Computed values

rhombohedral CdCl2 (R-3m) (+2.4% biaxial strain in the (0001) plane) was studied in r²SCAN+rVV10, where its calculated smallest valence-to-conduction band gap at the same k-point equals 3.939 eV. Experimentally, unstrained CdCl2 (R-3m) has a band gap of 6.4 eV (single crystal, near-normal-incidence reflectance).
Within LDA, w-AlN (+2.4% biaxial strain in the (0001) plane) is found to have a calculated smallest valence-to-conduction band gap at the same k-point of 3.632 eV. In experiments on unstrained AlN (adamantine, P63mc), the band gap is 6.2 eV (300 K).
trigonal ordered Ga0.5Al0.5N (P3m1) was studied in PBEsol, where its calculated smallest valence-to-conduction band gap at the same k-point equals 2.839 eV.
B1 CsCl was studied in LDA, where its calculated smallest valence-to-conduction band gap at the same k-point equals 4.894 eV. Experiment gives CsCl (Pm-3m) a band gap of 8.3 eV.
orthorhombic ordered Sn0.25Si0.75 (Fmm2) (-0.5% biaxial strain in the (001) plane) was studied in r2SCAN, where its calculated smallest valence-to-conduction band gap at the same k-point equals 0.500 eV.
tetragonal ordered Mg0.75Zn0.25O (I4/mmm) was studied in PBE0@PBE, where its calculated smallest valence-to-conduction band gap at the same k-point equals 6.051 eV.
rhombohedral AlBNAs (R3m) was studied in PBE+rVV10L, where its calculated smallest valence-to-conduction band gap at the same k-point equals 0.547 eV.
Within HSE06, tetragonal ordered In0.5Sc0.5N (P-4m2) (on the lattice of InGaN2) is found to have a calculated smallest valence-to-conduction band gap at the same k-point of 3.511 eV.